With PET-OMAD-S (machine-learned potential), we obtain for InAl7N2P6 [Pmm2] a bulk modulus of 91 GPa.
With PET-MAD-S 1.6 (machine-learned potential), we obtain for tetragonal Au4Cd3Nb [#123] (at the lattice parameters of Mg3NbAu4) a bulk modulus of 150 GPa.
With GGA-PBEsol, we obtain for cubic CrCu7 [#225] a bulk modulus of 158 GPa.
With MACE-MPA-0 (machine-learned potential), we obtain for columbite O2Ti a bulk modulus of 188 GPa. In the lab, O2Ti (Pbcn) shows a bulk modulus of 206 GPa (quasi-hydrostatic compression in a laser-heated diamond anvil cell).